Calculated properties

HSE run on In24VSi11S36 in P1 finished: computed band-gap energy = 1.23 eV
r2SCAN0 run on Ba24Sr11CrO36 in Pm, monoclinic finished: computed band-gap energy = 3.52 eV
HSE run on HgSn3SbP in Imm2, orthorhombic finished: computed band-gap energy = 0.00 eV
r²SCAN run on TiNbB2 in Amm2, orthorhombic finished: computed band-gap energy = 0.00 eV
HSE run on BaPb3Te4 in Cmmm finished: computed band-gap energy = 1.49 eV
r2SCANh run on bixbyite indium(III) oxide in Ia-3, cubic finished: computed band-gap energy = 2.49 eV [expt.: band gap = 2.6 eV]
HSE run on In2AlN3 in Cmc21 finished: computed band-gap energy = 1.76 eV
HSE run on In3AlP4 in I-42m, tetragonal finished: computed band-gap energy = 1.99 eV [expt.: In3AlP4 (alloy, P63mc): band gap = 2.05 eV (nanostructure, 300 K, cathodoluminescence)]
r2SCANh run on BiCu16P15N32 in I-4, tetragonal finished: computed band-gap energy = 1.30 eV
r²SCAN run on Lu7ScNb8C16 in P-1, triclinic, NSP calculation finished: computed band-gap energy = 0.00 eV
HSE run on InSbO3 in R-3 finished: computed band-gap energy = 1.50 eV
PBE0 run on cubic barium stannate finished: computed band-gap energy = 3.33 eV [expt.: band gap = 3.1 eV (perovskite)]